Calculated properties

Calculations on Al4PSb3 in Pmm2 (-1% biaxial strain in the (001) plane) with PBEsol yield an energy relative to the unstrained cell of 1.554 meV/atom and a mean in-plane stress, positive in tension of -0.916 GPa.

With PET-OMAD-S (machine-learned potential), we obtain for TiTa$_5$C$_3$Si$_3$ in Cm, No. 8 a volume of 13.6 Å³ per atom.

With PBE+D3(BJ), we obtain for InSbSeTe2 in R3m (-4.5% biaxial strain in the (0001) plane, other dimensions held) a mean distance to the nearest neighbour of 2.876 Å, a shortest distance from In to its first shell of neighbours of 2.844 Å and a longest distance from In to its first shell of neighbours of 2.846 Å.

With PBE+D3(BJ), we obtain for ordered AlAs$_{0.75}$P$_{0.25}$ in P$\bar{4}$3m, No. 215 (remark: without LO-TO splitting) a top optical phonon of 405 cm⁻¹.

Calculations on rutile hafnium(IV) oxide with GW (G0W0 from PBE) yield a theoretical smallest direct gap of 5.543 eV. Experimentally, HfO2 (monoclinic, P21/c) has a smallest direct gap of 5.61 eV (powder, 300 K, diffuse reflectance).

Calculations on MoTaSe$_4$ in P$\bar{3}$m1, No. 164 (-1.5% biaxial strain in the (0001) plane) with PBE+D3(BJ) yield a strain normal to the (0001) plane of 0.486 %.

With PBEsol+D3(BJ), we obtain for InS (indium(II) sulfide) in P$\bar{6}$m2, No. 187 (on the lattice of InSe) a theoretical band gap of 0.38 eV. In experiments on unstrained InS (Pnnm), the band gap is 1.9 eV (single crystal, 300 K, optical measurements).

With MACE-MPA-0 (machine-learned potential), we obtain for TiWO5 in Pmn21 a lowest optical phonon at the zone centre (negative if imaginary) of 35.89 cm⁻¹.

With PBE, we obtain for AlPO$_4$ (aluminium orthophosphate) in P6$_3$mc, No. 186 an energy of formation of -2.62 eV per atom. In the lab, AlPO4 (phase not stated) shows a formation enthalpy of -1733.8 kJ/mol, or -2.9949 eV/atom (single crystal, 298 K).

Calculations on ordered Hg$_{0.5}$Zn$_{0.5}$Se$_{0.5}$Te$_{0.5}$ in Pmm2, No. 25 with PBE+D3 (remark: without LO-TO splitting) yield a top optical phonon of 184 cm⁻¹.

With PET-OMat-S (machine-learned potential), we obtain for MoCrSb4 in P2 (-2% biaxial strain in the (010) plane) a volume of 22.8 Å³ per atom.

With rSCAN, we obtain for lonsdaleite (carbon) in P6$_3$/mmc, No. 194 (at 6 GPa) a hole mass (harmonic mean over directions) of 0.422 m_e. In experiments on C (diamond, Fd-3m), the hole mass is 1.1 m_e (single crystal, effective mass from Hall data, natural p-type, Hall measurements).

Calculations on SnGe$_2$N$_4$ in Pm, No. 6 (-2.25% uniaxial strain along [100], other dimensions held) with PBE yield an energy relative to the unstrained cell of 4.165 meV/atom and a uniaxial stress, positive in tension of -3.938 GPa.

Calculations on InBAs$_2$ in R3m, No. 160 with PBE yield a density of states within about 0.2 eV of the Fermi level of 0.117 states/eV per atom.

Calculations on CuTi in P4/nmm, No. 129 (-3% biaxial strain in the (001) plane) with PBE yield a volume of 14.2 Å³ per atom. Experiment gives unstrained CuTi (P4/nmm) a volume of 14.22 Å³/atom (diffraction).

Calculations on Co3S4 in Fd-3m (+0.75% uniaxial strain along [001]) with PBEsol yield a density of states within about 0.4 eV of the Fermi level of 0.599 states/eV per atom, an energy relative to the unstrained cell of 0.330 meV/atom and a uniaxial stress, positive in tension of 1.174 GPa.

With PET-MAD-S 1.6 (machine-learned potential), we obtain for SbAl$_5$P$_3$As$_3$ in Cm, No. 8 a lowest optical phonon at the zone centre (negative if imaginary) of 48.99 cm⁻¹.

Calculations on InBi$_2$N$_3$ in P$\bar{3}$m1, No. 164 with r²SCAN (remark: doubtful) yield an elastic constant C44 of 60.02 GPa, a Poisson's ratio (Hill average) of 0.320, a longitudinal speed of sound in a polycrystal of 4.707 km/s, a transverse speed of sound in a polycrystal of 2.424 km/s and an elastic Debye temperature of 324.8 K.

Calculations on CuBiSrSe$_3$ in Cmcm, No. 63 with PBE+D3(BJ) (remark: doubtful) yield a hole mass (harmonic mean over directions) of 1.166 m_e.

With PBEsol, we obtain for cubic perovskite strontium ferrate(IV) (spins alternating (111) planes) a density of 5.762 g/cm³ and a mean distance to the nearest neighbour of 2.061 Å. Experimentally, SrFeO3 (perovskite, Pm-3m) has a density of 5.488 g/cm³ (from unit-cell volume).

With PBEsol, we obtain for Sn$_8$AuNi in C222, No. 21 (+3% biaxial strain in the (001) plane, other dimensions held) a mean distance to the nearest neighbour of 2.747 Å, a shortest distance from Au to its first shell of neighbours of 2.897 Å and a longest distance from Au to its first shell of neighbours of 2.936 Å.

With AM05, we obtain for NiSe in F-43m an energy of formation of -0.01 eV per atom. As measured, NiSe (phase not stated) has a formation enthalpy of -14.1 kcal/mol (298 K).

With PBE, we obtain for CdMnSm$_4$ in F$\bar{4}$3m, No. 216 a volume of 27.9 Å³ per atom.

With MACE-MPA-0 (machine-learned potential), we obtain for SrRuO$_3$ (monostrontium ruthenate) in P4/mmm, No. 123 an energy of formation of -1.89 eV per atom.